formula & symmetry & system & theory & remark & result & experimental value \\
\hline
non-crystalline Ga-Zn oxide of metal composition Ga:Zn = 1:2 & - & O atom (neighbours Zn at 1.93 Å (which has 4 O), Zn at 1.98 Å (4 O), Zn at 2.05 Å (5 O), Zn at 2.15 Å (4 O); 2.5 Å from the defect) at interstitial H (charge -1; as H on metal; nearest metals Zn at 1.6 Å, Zn at 1.7 Å, Zn at 2.0 Å, Zn at 2.7 Å and Zn at 3.4 Å) & LAK on r²SCAN geometries & such values missed their lab check; a learned potential made the glass; usually not the lowest form at this charge & oxygen-17 quadrupolar coupling C_Q -2.94 MHz; quadrupolar asymmetry parameter ηQ 0.89 & - \\
amorphous phase of ZnSnO3 & - & reaction Sn-O + NH3 → Sn-NH2 + H-O of one molecule with one Sn-O bond, reaction product at a typical 2.03 Å bond, attacked Sn 6-fold coordinated by O, leaving O bound to 1 Zn and 2 Sn at 106° and 128° to the bond & r²SCAN+rVV10 & a learned potential made the glass; other bonds change too & partial charge of the attacked tin from Bader analysis 2.49 e; AIM charge on the departing oxygen atom -1.33 e; Bader effective charge of the N atom originating from the molecule -1.38 e; QTAIM charge of the transferred H atom 0.64 e & - \\
lone aluminum adatom at a B step on Al(111) whose edge has silver in every second site & - & - & transition-state theory on r²SCAN+rVV10 & this method missed its lab check on barriers; the adatom is metastable, as it's lower once it enters or rearranges the surface; the added element's arrangement is assumed & hopping rate per path along the step edge, at its foot, at 25 °C 1.4e+06 s⁻¹; hopping rate per path along the step edge, at its foot, at 100 °C 2.8e+07 s⁻¹; hopping rate per path along the step edge, at its foot, at 250 °C 8.1e+08 s⁻¹; hopping rate per path along the step edge, at its foot, at 400 °C 5.3e+09 s⁻¹ & - \\
reaction Ru(CH3)Cp(CO)2* → RuCp(CO)2* + CH3* on Ru(0001) precovered with 7.5 CO per nm² & - & 1.59 nm² surface supercell & harmonic transition-state theory on rev-vdW-DF2 & this method missed its lab check on clean surfaces' barriers; may be too fast, as any rise to the separated fragments isn't counted & log₁₀ of the forward rate constant kf (s⁻¹) at 200 °C 8.6; log₁₀ of the forward rate constant kf (s⁻¹) at 300 °C 9.4; log₁₀ of the forward rate constant kf (s⁻¹) at 400 °C 9.9; common logarithm of the reaction probability per surface collision from the gas phase at 300 °C, layer blocking not included 0.0 & - \\
AlN(10-10) with one OH on each surface Al atom and one H on each surface N atom & - & W atom (in F5W; bonded to 5 F, and to O of the surface) of the adsorbed product of the step O-H* + WF6 → O-WF5* + HF, surface coverage 1.08 nm⁻² & r²SCAN ΔSCF on r²SCAN+rVV10 geometries & not checked against measurements; the surface is metastable, as it has a lower form; the product may have lower forms; less sure, as electrons probably drifted into a level that the hole pulls down; less sure for a transition metal in a compound & XPS chemical shift of W 4f7/2 vs. W bonded to 6 F in WF6(g) -3.16 eV; screening contribution to the W 4f7/2 binding energy shift with respect to W bound to 6 F atoms in gaseous WF6 -1.69 eV & - \\
cadmium telluride & - & interstitial Mg atom & HSE06 + a hydrogenic model with r²SCAN's band mass & a lower state may be missing; spin-orbit coupling matters here, and is left out; this method missed its lab check & trap level Et − Ev (2+/+) 1.52 eV; trap depth Ec − Et (2+/+) 0.05 eV; trap level Et − Ev (+/0) 1.56 eV; trap depth Ec − Et (+/0) 0.01 eV & - \\
orthorhombic intermetallic TaIr & Pmma & - & DFT (r2SCAN) & the lattice has imaginary phonons at 295 K in one or more functionals & cell length a 13.781 angstrom; lattice constant b 2.8606 angstrom; c 4.8286 angstrom & a = 13.661, b = 2.83, c = 4.803 Å (diffraction, on the paper's own axes) \\
aqueous cleavage of the Si-C bond of SiF3-CH2SiH3 (a cluster model of SiC or SiCO) by HF with H3O⁺ & - & microsolvated by 3 additional H2O, c(preassociated etchant) = 1 mol/L, associative path & r²SCAN-D4/SMD//B3LYP-D4 & this method missed its lab check & ΔG‡(25 °C, largest rise from reactants or any earlier minimum) 139.3 kJ mol⁻¹; log10 k (Eyring, per bond, k in s⁻¹, 25 °C, 1 M preassociated etchant) -11.6 & - \\
freestanding (110)-oriented rutile TiO2 (P42/mnm) film 6 cation layers thick & - & Ta,N co-doped 2×1 cell, 1 Ta on Ti and 1 N on O per 38 Å² cell, bare, dopants in the middle layers & PBEsol on r²SCAN+rVV10 geometries & not checked against measurements & solution energy (taking up monoclinic TaON and giving off rutile TiO2) 0.680 eV per Ta; absolute value of the change in the vacuum potential jump on dopant incorporation 0.13 eV & - \\
substitutional vanadium on an tantalum site in a-Cu50Ta50 & - & averaged over sites & DFT (r2SCAN) & not checked against measurements; a learned potential made the glass; only 2 sites gave a value & substitution energy relative to bulk V and bulk Ta 0.08 eV & - \\
N vacancy with 2 H atoms added near the interface between Si3N4 and the polar faces of GaN & - & N-face GaN(000-1)/Si3N4, interface no. 2, 6.0 Å on the GaN side & HISS & one site in one model; the same calculation in HSE06 missed its lab check & defect transition level (+1/-1) above EV of GaN 3.72 eV & - \\
polar Pca2₁ HfO2 with cation-site fractions of 3.12% Mg and 6.25% Nb & - & 0 GPa, Hf29Nb2MgO64 quasirandom supercell, single configuration & r²SCAN+rVV10 & not checked against measurements & mean high-frequency relative permittivity 4.82 & - \\
non-crystalline Ga-Zn oxide of metal composition Ga:Zn = 2:1 & - & O atom (bonded to 3 Ga and 1 Zn; 3.23 Å from the defect) at an O vacancy (charge 0; the missing O was bonded to 2 Ga and 1 Zn; nearest metals Ga at 1.5 Å, Ga at 1.5 Å, Zn at 2.3 Å, Ga at 2.9 Å and Ga at 3.3 Å) & HSE06 on r²SCAN geometries & such values missed their lab check; a learned potential made the glass & oxygen-17 quadrupolar coupling C_Q 3.68 MHz & - \\
the aqueous cleavage of the Si-Si bond of Si(SiH3)F2-SiH3 (a cluster model of silicon) by HF2⁻ & - & 4 further explicit waters, etchant at 1 mol/L, associative path & LC-ωPBE-D3(BJ)/SMD//B3LYP-D4 & this method missed its lab check; the change with temperature is unreliable & decadic logarithm of the Eyring–Polanyi rate per bond in s⁻¹ at 80 °C with etchant at 1 mol dm⁻³ 0.6 & - \\
hydroxylated monoclinic HfO2 (001) facet with 7.6 μ-OH groups per nm² & - & surface O atom (bonded to 2 Hf, and to Zr of the adsorbate; 0.1 Å below the adsorbate-free surface's top heavy atom) beside reacted Zr(NMe2)4 (turned into C8H26N4Zr (with H2 from the slab, on O)), surface coverage 0.95 nm⁻² & r²SCAN on r²SCAN+rVV10 geometries & other products may be lower & Bader charge on O in the ground state -1.29 e; Bader charge on O in the core-hole state, including the charge of the hole -0.79 e & - \\
Si DB backed by three C atoms near the 4H-SiC(0001)/Al2O3 interface & - & 0.8 Å into the 4H-SiC from interface 1, the Si face, (0001), of 4H-SiC against Al2O3, total charge 0, reaction: Si-H → H in one of that atom's back bonds & RPBE + transition-state theory with a kT/h prefactor & one path at one site in one model; the same calculation in HSE06 missed its lab check & log₁₀ of the forward reaction rate (s⁻¹) including zero-point energy at 125 °C -26.7; log₁₀ of the forward reaction rate (s⁻¹) including zero-point energy at 400 °C -10.3 & - \\